DFT results

Task: estimate the r²SCAN+D4 result for hawleyite (CdS).
Answer: elastic modulus C33 74.1 GPa, elastic modulus C44 25.4 GPa and elastic modulus C66 25.4 GPa

Task: estimate the GGA-PBE result for barite-type BaCrO4.
Answer: V/N 16.0 A^3/atom
In the lab, it shows a volume of 15.38 Å³/atom (diffraction).

Task: estimate the BEEF-vdW result for cubic Er3Al5O12 (Ia-3d, no. 230).
Answer: compressional wave velocity vp 7.10 km s⁻¹, speed of sound (shear) 4.13 km s⁻¹ and Debye temp. 613 K
When Er3Al5O12 (Ia-3d) is measured, the Debye temperature is 630 K.

Q: What does optB86b-vdW give for Tl2Cd2(SO4)3 (P213)?
A: The elastic modulus C33 is 65.4 GPa, the elastic modulus C44 is 19.4 GPa and the elastic modulus C66 is 19.4 GPa.
As measured, Tl2Cd2(SO4)3 (P213) has a C44 of 19.5 GPa (I (cubic), single crystal, Brillouin scattering).

Q: What does r²SCAN give for rock-salt ZrC?
A: The lattice constant a is 4.712 angstrom.
In the lab, it shows a = 4.698 Å (B1 (NaCl), MC_x).

Task: estimate the r²SCAN result for tetragonal Ba3InS4Cl (I4/mcm, no. 140).
Answer: enthalpy of formation -2.09 eV per atom

Q: What does HSEsol give for monoclinic TiS3 (P21/m, no. 11) (remark: without LO-TO splitting)?
A: The highest Γ-point phonon frequency is 589 cm^-1.
Experiment gives TiS3 (P21/m) a highest zone-centre phonon of 559 cm⁻¹ (type B, Ag diatomic stretching mode, Raman scattering).

Task: estimate the PBE0 result for tetradymite-type Sb2Te2Se (R-3m, no. 166).
Answer: theoretical VBM–CBM gap 1.10 eV
In experiments on it, the band gap is 0.34 eV (296 K, optical transmission).